Simulation summary

With PET-OMat-S (machine-learned potential), we obtain for Ga7NAs6 (space group R3, No. 146) a volume of 21.5 Å³ per atom.

Calculations on TaNb2WO6 (space group R3, No. 146) with DFT (r2SCAN) yield a volume of 11.3 Å³ per atom.

With SevenNet-l3i5+D3(BJ) (machine-learned potential), we obtain for Gd3CuO6 (space group P-1, No. 2) a volume of 13.4 Å³ per atom.

With DFT (r2SCAN), we obtain for Ba2LaBiO6 (space group C2/m) (-4.5% uniaxial strain along [010]) a volume of 16.7 Å³ per atom.

Calculations on CeAgO (space group P4/nmm, No. 129) with DFT (r2SCAN) yield a volume of 20.0 Å³ per atom.

With DFT (r2SCAN), we obtain for MnCuAl (space group P4/nmm, No. 129) a volume of 11.7 Å³ per atom.

Calculations on Si3GeSn2 (space group I-4m2, No. 119) (biaxial ε∥ = +1%, (001) plane) with PET-OMat-S (machine-learned potential) yield a volume of 26.2 Å³ per atom.

With vdW-DF, we obtain for HfZrCo4 (space group F-43m, No. 216) a volume of 14.1 Å³ per atom.

With hybrid DFT (HSE06), we obtain for Mo2WRu3Ni6 (space group C2/m, No. 12) (biaxial ε∥ = -2.4%, (001) plane) a volume of 11.9 Å³ per atom.

With DFT (PBEsol), we obtain for SnSi5 (space group I-4m2, No. 119) (uniaxial strain ∥ [001]: -1.5%) a volume of 22.0 Å³ per atom.

Calculations on palmierite-type Ba3Nb2O8 (biaxial ε∥ = -1%, (10-10) plane) with r²SCAN+rVV10 yield a volume of 17.0 Å³ per atom. As measured, unstrained Ba3Nb2O8 (R-3m) has a volume of 17.29 Å³/atom (diffraction).

With DFT (PBEsol), we obtain for La2AuCuGe2 (space group P3m1, No. 156) a volume of 22.1 Å³ per atom.

Calculations on HfAgGa2 (space group P4/mmm) with OFR2 yield a volume of 16.8 Å³ per atom.

With DFT (r2SCAN), we obtain for SrMg4S2O3 (space group Cm, No. 8) a volume of 16.0 Å³ per atom.

With BEEF-vdW, we obtain for anatase hafnium(IV) oxide a volume of 14.2 Å³ per atom. As measured, HfO2 (P21/c) has a volume of 11.53 Å³/atom (diffraction).

Calculations on Cs2Pb2BrCl5 (space group Cm, No. 8) with hybrid DFT (HSE06) yield a volume of 35.9 Å³ per atom.

Calculations on HfZnIn (space group P63/mmc, No. 194) with r²SCAN+SOC yield a volume of 18.9 Å³ per atom.

Calculations on SrPb3Se4 (space group Cmmm, No. 65) with BEEF-vdW yield a volume of 31.2 Å³ per atom.

With DFT (PBEsol), we obtain for MgZn3O4 (space group P3m1, No. 156) a volume of 11.8 Å³ per atom.

Calculations on W3Rh5 (space group Amm2) (at 1.5 GPa) with PET-OMat-S (machine-learned potential) yield a volume of 14.6 Å³ per atom.

Calculations on Mo4InGeC2 (space group P-6m2, No. 187) with DFT (r2SCAN) yield a volume of 14.0 Å³ per atom.

With PET-OMAD-S (machine-learned potential), we obtain for TaPtGa (space group F-43m) (+1% uniaxial strain along [110]) a volume of 18.0 Å³ per atom.

Calculations on MnNiSi4 (space group P4/mmm, No. 123) with DFT (PBEsol) yield a volume of 12.7 Å³ per atom.

With DFT-LDA, we obtain for GeSi2C2Sn (space group I-4m2, No. 119) a volume of 15.1 Å³ per atom.